L21 ThAu2In: calculated and measured properties

Lattice constant a. Calculations give 7.145 Å with DFT-r2SCAN. Experiment gives 7.07 Å (diffraction).

Volume. Calculations give 22.11 Å³/atom with DFT-PBEsol, 22.45 Å³/atom with r2SCAN+rVV10, 22.8 Å³/atom with DFT-r2SCAN, 23.14 Å³/atom with PET-OMat-S (machine-learned potential) and 23.18 Å³/atom with DFT-PBE. In the lab it is 22.09 Å³/atom (diffraction).